Calculated properties

Q: What does PBE give for Mo3Pt (Pm-3m, #221)?
A: The heat of formation is -0.10 eV atom⁻¹.

Q: What does r2SCAN give for HfSnSi2O8 (I-4m2) (-1.2% biaxial strain in the (001) plane)?
A: The theoretical minimum direct band gap is 3.368 eV.

Task: estimate the PET-MAD-S 1.6 (machine-learned potential) result for SnGe2N4 (R3m, #160) (+1.6% isotropic strain within the (0001) plane).
Answer: volume 11.3 Å³/atom

Task: estimate the r2SCAN result for VGe3 (Pm-3n, #223).
Answer: magnetic moment 0.49 μ_B/atom

Task: estimate the LDA result for Pb2HgI6 (P3m1, #156).
Answer: reciprocal of the direction-averaged inverse hole effective mass 0.946 m0

Q: What does PBEsol give for Ta2AsP (P-6m2, #187) (remark: without LO-TO splitting)?
A: The highest phonon wavenumber at q = 0 (without LO–TO splitting) is 381 cm-1.

Task: estimate the LDA result for Pb2CGe (P3m1).
Answer: elastic stiffness coefficient c13 39.94 GPa, elastic stiffness coefficient c33 131.7 GPa, elastic stiffness coefficient c44 27.34 GPa, Poisson's ratio (Hill) 0.309, aggregate compressional wave velocity V_P 3.385 km s⁻¹ and transverse sound velocity v_t of the polycrystalline aggregate 1.780 km s⁻¹

Task: estimate the PET-MAD-S 1.6 (machine-learned potential) result for Sc2In3GaN6 (Cm, #8) (-1.2% isotropic strain within the (001) plane).
Answer: energy relative to the unstrained structure 3.858 meV/atom and mean in-plane stress σ_∥ (positive = tensile) -4.498 GPa

Task: estimate the rev-vdW-DF2 result for Sc2Ge2Te5 (P-3m1, #164) ((0001) biaxial strain, ε_∥ = +2.4%, ε_⊥ = 0).
Answer: theoretical minimum direct band gap 0.817 eV

Q: What does PET-MAD-S 1.6 (machine-learned potential) give for CsCl-type TaMo (in the WMo lattice)?
A: The aggregate compressional wave velocity V_P is 4.740 km s⁻¹, the transverse sound velocity v_t of the polycrystalline aggregate is 2.403 km s⁻¹ and the Debye temperature derived from elastic moduli is 318.8 K.

Q: What does PBEsol give for Ge2Si3 (Imm2, #44) (under uniaxial strain of +1% in the [001] direction, other dimensions fixed)?
A: The reciprocal of the direction-averaged inverse hole effective mass is 0.162 m0, the energy relative to the unstrained structure is 0.865 meV/atom and the uniaxial stress (tension positive) is 1.395 GPa.

Q: What does PBE give for cubic double perovskite ScPb2TaO6?
A: The volume is 13.8 Å³/atom.

Q: What does optB88-vdW give for LaSc (P4/mmm) (+2% biaxial strain in the (001) plane)?
A: The average DOS within approximately ±0.2 eV of the Fermi level is 1.217 states/eV per atom, the average Fermi velocity is 3.813 10⁵ m/s, the energy relative to the unstrained structure is 1.948 meV/atom and the mean in-plane stress σ_∥ (positive = tensile) is 0.473 GPa.

Task: estimate the rigid-ion Morse (force field) result for SrAl2ZrO6 (R32, #155) (P = 4.5 GPa).
Answer: volume 10.2 Å³/atom

Q: What does PET-MAD-S 1.6 (machine-learned potential) give for Ba4BiAsSb2O12 (I4/mmm) (+2% uniaxial strain along [001], other dimensions held)?
A: The energy relative to the unstrained structure is 2.934 meV/atom and the uniaxial stress (tension positive) is 2.934 GPa.

Q: What does MACE-MPA-0 (machine-learned potential) give for CoAgSn8 (C222)?
A: The softest optical mode frequency at q = 0 (negative if unstable) is 36.57 cm-1.

Task: estimate the PBEsol result for CdZnTe2 (P3m1) (remark: without LO-TO splitting).
Answer: highest phonon wavenumber at q = 0 (without LO–TO splitting) 176 cm-1

Q: What does MACE-MPA-0 (machine-learned potential) give for InGa2Al3P6 (P31m, #157)?
A: The volume is 21.8 Å³/atom.

Task: estimate the r²SCAN+rVV10 result for brannerite-type CdV2O6 (C2/m) (+3% biaxial strain in the (010) plane).
Answer: electron band mass 1.65 m0

Q: What does PBEsol give for alpha-quartz silicon dioxide (P3221, #154) (+0.75% isotropic strain within the (11-20) plane) (remark: doubtful)?
A: The reciprocal of the direction-averaged inverse hole effective mass is 3.455 m0.

Q: What does PET-MAD-S 1.6 (machine-learned potential) give for W2Mo3N5 (P-6m2, #187) (+0.8% isotropic strain within the (0001) plane)?
A: The volume is 10.2 Å³/atom.

Q: What does r2SCAN give for Fe2Co3Ni3 (P4mm, #99)?
A: The magnetic moment is 1.62 μ_B/atom.

Task: estimate the r2SCAN result for Zr2Ta3NbN6 (P-6m2, #187).
Answer: heat of formation -1.45 eV atom⁻¹

Q: What does PBE+rVV10L give for C15 ScAl2 (Fd-3m)?
A: The average DOS within approximately ±0.2 eV of the Fermi level is 0.617 states/eV per atom.

Task: estimate the LDA result for ZrTaAlC (P3m1, #156).
Answer: volume 15.1 Å³/atom

Q: What does LDA give for FeCoNi (I4mm) (at 16 GPa)?
A: The total DOS at the Fermi energy is 1.195 states/eV per atom, the average Fermi velocity is 2.706 10⁵ m/s, the spin polarisation of the electronic states near the Fermi level is -60.76 % and the largest local magnetic moment (spin contribution) is 2.300 μ_B.

Task: estimate the HSE06@PBE result for Ga4B3P7 (Cm, #8) (uniaxial strain ε = -1.5% along [001]).
Answer: theoretical band gap 1.39 eV

Q: What does SevenNet-l3i5 (machine-learned potential) give for Ga4SeS3 (Pm, #6)?
A: The Voigt–Reuss–Hill shear modulus is 13.99 GPa, the polycrystalline Young's modulus (Hill) is 35.71 GPa, the Poisson's ratio (Hill) is 0.277, the aggregate compressional wave velocity V_P is 3.426 km s⁻¹, the transverse sound velocity v_t of the polycrystalline aggregate is 1.904 km s⁻¹ and the Debye temperature derived from elastic moduli is 217.6 K.

Q: What does PBE give for GeSiN2O (P21, #4) (+1.5% isotropic strain within the (100) plane)?
A: The a-axis length is 5.380 Å, the cell parameter along the b axis is 5.101 Å, the cell parameter along the c axis is 5.508 Å, the mass density is 3.569 g/cc, the average nearest-neighbor distance is 1.712 Å and the smallest first-neighbour distance of germanium is 1.781 Å.

When ZrSiO4 (phase not stated) is measured, the band gap is 6.5 eV.
Task: estimate the WC result for zirconium orthosilicate (Cmmm, #65).
Answer: theoretical band gap 1.34 eV

Task: estimate the PBE result for Rb2KInF6 (Fm-3m) (+2.4% biaxial strain in the (001) plane) (remark: doubtful).
Answer: reciprocal of the direction-averaged inverse hole effective mass 2.346 m0

Experimentally, TaS2 (Fmm2) has a volume of 35.06 Å³/atom (diffraction).
Task: estimate the PBE+D3(BJ) result for 1T-tantalum(IV) sulfide (P-3m1, #164).
Answer: volume 18.5 Å³/atom